First-principles data

Formula & Space group & Case & Method & Remark & Result & expt. \\
\hline
CdAsP & C2, #5 & - & DFT (r2SCAN) & - & atomic volume 21.5 Å^3/atom & - \\
Na$_{2}$BeF$_{4}$ & I$\bar{4}$2m, #121 & - & r2SCAN+D3(BJ) & - & conduction-band effective mass 0.62 mₑ & - \\
Sn$_{3}$Si$_{3}$C$_{4}$Ge$_{2}$ & P3m1, #156 & under 1 GPa pressure & DFT (PBEsol) & - & mean density of states in a window of roughly ±0.4 eV centred on E$_{F}$ 0.146 states/eV per atom & - \\
ZnMn$_{3}$La$_{2}$Ge$_{4}$ & P$\bar{4}$m2, #115 & - & DFT (PBEsol) & - & ΔE$_{f}$ -0.49 eV/atom & - \\
Mg4ZrTiO8 & P-1 & - & rigid-ion Morse (force field) & - & atomic volume 12.5 Å^3/atom & - \\
Ba3NbFe2S9 & P-3m1 & - & OFR2 & - & mean density of states in a window of roughly ±0.4 eV centred on E$_{F}$ 0.557 states/eV per atom; spin polarization around the Fermi energy -33.41 %; highest spin magnetic moment among all atomic sites 3.110 Bohr magnetons & - \\
In$_{4}$Ti$_{7}$ & R$\bar{3}$m, #166 & - & MACE-MPA-0 (machine-learned potential) & without LO-TO splitting & maximum zone-center phonon frequency (no LO-TO splitting) 214 1/cm & - \\
ZrSrTeO$_{6}$ & P312, #149 & - & HLE17 & - & conduction-band effective mass 0.82 mₑ & - \\
C$_{2}$H$_{2}$BClF$_{3}$N & P$\bar{1}$, #2 & under 1.5 GPa pressure & mTASK & - & calculated band gap 6.23 eV & - \\
orthorhombic BaEr$_{2}$NiO$_{5}$ & Immm, No. 71 & - & PBEsol+DMFT & 4f levels left out & calculated band gap 2.04 eV & - \\
Co$_{4}$Ag & I4/m, #87 & -3% isotropic strain within the (001) plane & DFT (LDA) & - & calculated band gap 0.00 eV & - \\
SnSe$_{2}$ (tin diselenide) & P6$_{3}$/mmc, #194 & - & DFT (LDA) & - & ΔE$_{f}$ -0.18 eV/atom & SnSe2 (P-3m1): formation enthalpy -124.7 kJ/mol (298 K) \\
Cu$_{3}$Pt$_{5}$ & Cmmm, #65 & - & MACE-MPA-0 (machine-learned potential) & - & lowest q = 0 optical phonon frequency ν$_{opt}$ (minus sign if imaginary) 59.89 1/cm & - \\
Ru2Co4Ag & R3m & - & optPBE-vdW & - & mean density of states in a window of roughly ±0.2 eV centred on E$_{F}$ 1.351 states/eV per atom; spin polarization around the Fermi energy -24.85 %; highest spin magnetic moment among all atomic sites 1.646 Bohr magnetons & - \\
C$_{4}$H$_{8}$N$_{2}$S$_{2}$ & C2/c, #15 & under 4 GPa pressure & rVV10 & - & atomic volume 8.1 Å^3/atom & C4H8N2S2 (C2/c) at ambient pressure: volume 9.57 Å³/atom (273 K, diffraction) \\
CrMnCu6 & P4/mmm & - & TPSS & not the ground state; doubtful: it includes the strain energy of another functional's geometry & ΔE$_{f}$ 0.19 eV/atom & - \\